DFT results

crystal; symmetry; system; theory; remark; result; observed
triclinic In5Al2Sb7; P1, No. 1; Sn_In center (site 1 of 3), substituted fraction x = 1/10; HSE06; -; "calculated largest E_g near the Fermi energy 0.391 eV; calculated HOMO-LUMO energy gap ΔE_HL 0.000 eV"; -
orthorhombic MgCdZn2O4; Cmmm, No. 65; F_O center (next to 2 Cd, 2 Mg and 2 Zn), substituted fraction x = 1/16; HSE06; -; "calculated largest E_g near the Fermi energy 2.102 eV; calculated HOMO-LUMO energy gap ΔE_HL 0.000 eV"; -
trigonal CsTiO6I; P312, No. 149; neutral Ar_i center, 27-atom supercell; HSE06; -; "calculated largest E_g near the Fermi energy 3.764 eV; calculated HOMO-LUMO energy gap ΔE_HL 3.764 eV"; -
monoclinic CaPb2SnTe4; P2/m, No. 10; neutral V_Te center (next to 1 Ca, 3 Pb and 2 Sn), 32-atom supercell; PBEsol; -; "calculated largest E_g near the Fermi energy 0.493 eV; calculated HOMO-LUMO energy gap ΔE_HL 0.493 eV"; -
triclinic NiSe2V2O10; P-1, No. 2; neutral Ni_Se center, 30-atom supercell; HSE06; -; "calculated largest E_g near the Fermi energy 1.322 eV; calculated HOMO-LUMO energy gap ΔE_HL 1.322 eV; total magnetic moment per cell 4 Bohr magnetons; maximum atom-resolved spin moment 1.715 Bohr magnetons"; -
KHS; R3m; Sr substituting for K, 1 in 12; LDA; -; "calculated largest E_g near the Fermi energy 2.827 eV; calculated HOMO-LUMO energy gap ΔE_HL 0.000 eV"; -
rhombohedral AlB4P3As2; R3m, No. 160; Sb_P center (site 1 of 3), substituted fraction x = 1/12; AM05; -; "calculated largest E_g near the Fermi energy 0.325 eV; calculated HOMO-LUMO energy gap ΔE_HL 0.325 eV"; -
tetragonal Rb2MgCl2Br2; I4/mmm, No. 139; neutral V_Br center, 35-atom supercell; r2SCAN; -; "calculated largest E_g near the Fermi energy 3.742 eV; calculated HOMO-LUMO energy gap ΔE_HL 0.740 eV"; -
monoclinic SrY2Te4; P2/m, No. 10; neutral H_i center, 28-atom supercell; PBEsol; -; "calculated largest E_g near the Fermi energy 0.654 eV; calculated HOMO-LUMO energy gap ΔE_HL 0.000 eV"; -
cubic Ca6TiO8; Fm-3m, No. 225; N_O center (5-fold site), doped with 12.5% nitrogen; HSE06; doubtful: the cells may be in different spin or electronic states, so their differences needn't come from the stated change; "calculated largest E_g near the Fermi energy 1.740 eV; calculated HOMO-LUMO energy gap ΔE_HL 1.712 eV"; -
triclinic Mg6W3O14N; P1, No. 1; pair in the far arrangement; PBEsol; doubtful; calculated largest E_g near the Fermi energy 1.234 eV; -
cubic Mg2C; Fm-3m, No. 225; -; DSH; -; "calculated largest E_g near the Fermi energy 1.569 eV; calculated HOMO-LUMO energy gap ΔE_HL 1.569 eV"; -
rhombohedral KBe2BO3F2; R32, No. 155; Ba_K center, substituted fraction x = 1/4; LDA; -; "calculated largest E_g near the Fermi energy 5.630 eV; calculated HOMO-LUMO energy gap ΔE_HL 0.000 eV"; undoped KBe2BO3F2 (R32): optical gap = 8.43 eV (UV absorption edge)
monoclinic MgCdZnO3; C2/m, No. 12; neutral Cd_Zn center, 36-atom supercell; r2SCAN; -; "calculated largest E_g near the Fermi energy 1.164 eV; calculated HOMO-LUMO energy gap ΔE_HL 1.164 eV"; -
BaZrO3; I4/mcm; Ir substituting for Zr, 1 in 6; BEEF-vdW; -; "calculated largest E_g near the Fermi energy 1.585 eV; calculated HOMO-LUMO energy gap ΔE_HL 0.000 eV"; undoped BaZrO3 (cubic perovskite, Pm-3m): band gap = 5.33 eV
monoclinic MgZn5S3Se3; Cm, No. 8; -; HSE06; -; "calculated largest E_g near the Fermi energy 2.938 eV; calculated HOMO-LUMO energy gap ΔE_HL 2.938 eV"; -
tetragonal ordered In0.375Ga0.625Sb; P-4m2, No. 115; neutral V_In center (site 1 of 2), 32-atom supercell; HSE06; -; "calculated largest E_g near the Fermi energy 0.319 eV; calculated HOMO-LUMO energy gap ΔE_HL 0.000 eV"; -
monoclinic ordered Bi2S1.5Te1.5; Cm, No. 8; -; HSE06; -; "calculated largest E_g near the Fermi energy 0.748 eV; calculated HOMO-LUMO energy gap ΔE_HL 0.748 eV"; Bi2S1.5Te1.5 (alloy, R-3m): band gap = 0.2 eV (ARPES at 10-80 K)
orthorhombic ordered Ga0.375Al0.625P; Amm2, No. 38; neutral V_P center (site 6 of 6), 32-atom supercell; DD-r2SCANH; doubtful; "calculated largest E_g near the Fermi energy 1.111 eV; total magnetic moment per cell 1 Bohr magnetons"; -
trigonal ordered GaP0.25As0.75; P3m1, No. 156; neutral P_As center (site 2 of 6), 48-atom supercell; HSE06; -; "calculated largest E_g near the Fermi energy 1.360 eV; calculated HOMO-LUMO energy gap ΔE_HL 1.360 eV"; GaP0.25As0.75 (alloy, F-43m): band gap = 1.72 eV (film, photoluminescence)
tetragonal CsKNa2Te2; P4mm, No. 99; -; HSE06; -; "calculated largest E_g near the Fermi energy 2.670 eV; calculated HOMO-LUMO energy gap ΔE_HL 2.670 eV"; -
orthorhombic ordered Ga0.75Al0.25N; Pmm2, No. 25; neutral Ga_Al center, 32-atom supercell; B3LYP; -; "calculated largest E_g near the Fermi energy 3.932 eV; calculated HOMO-LUMO energy gap ΔE_HL 3.932 eV"; Ga0.75Al0.25N (alloy): optical gap = 4.2 eV (film, nanostructure, 10 K, approximate absorption edge, waveguide layer in GaN quantum dot heterostructure, photoluminescence excitation)
tetragonal AgCuHgGeSe4; I-4, No. 82; neutral V_Ge center, 32-atom supercell; HSE06; -; "calculated largest E_g near the Fermi energy 0.614 eV; calculated HOMO-LUMO energy gap ΔE_HL 0.000 eV"; -
monoclinic ScAs3S6; P2_1/m, No. 11; -; DD-r2SCANH; -; "calculated largest E_g near the Fermi energy 1.262 eV; calculated HOMO-LUMO energy gap ΔE_HL 1.262 eV"; -